First-principles data

PET-OMAD-S (machine-learned potential) gives Ta$_{2}$Si (ditantalum silicide) (I4/mcm) (biaxial ε$_{∥}$ = -1.5%, (001) plane) a lowest optical phonon at the zone centre (negative if imaginary) of 85.61 cm⁻¹.

HSE06 gives SnPbGe$_{2}$Te$_{6}$ (P312) (biaxial ε$_{∥}$ = -0.5%, (0001) plane) a calculated band gap of 0.0 eV.

r2SCAN gives CaO (calcium oxide) (P4$_{2}$/mnm) a lowest optical phonon at the zone centre (negative if imaginary) of 73.07 cm⁻¹.

rSCAN predicts that Cd$_{2}$Ni$_{3}$Si (R-3m) has a density of states within about 0.2 eV of the Fermi level of 0.390 states/eV per atom.

Measurements on unstrained PbO2 (P42/mnm) find a highest zone-centre phonon of 653 cm⁻¹ (Raman). PBEsol predicts that β-lead dioxide (biaxial ε$_{∥}$ = -1.2%, (100) plane) (remark: without LO-TO splitting) has a top optical phonon of 614 cm-1.

PBEsol predicts that SnSi$_{4}$O$_{9}$ (C2) has a mean electronic relative permittivity of 3.576 and a long-wavelength refractive index (mean over directions) of 1.891.

HSE06+D3(BJ) predicts that SnPt2Se6 (P-3m1) has a density of states within about 0.2 eV of the Fermi level of 0.080 states/eV per atom, a shear modulus (Hill average) of 32.97 GPa, a Young's modulus (Hill average) of 83.20 GPa, an elastic constant C11 of 176.3 GPa, an elastic constant C12 of 60.18 GPa and an elastic constant C13 of 35.38 GPa.

LDA gives Sr$_{3}$Se$_{2}$Te (P-3m1) an elastic Debye temperature of 253.4 K.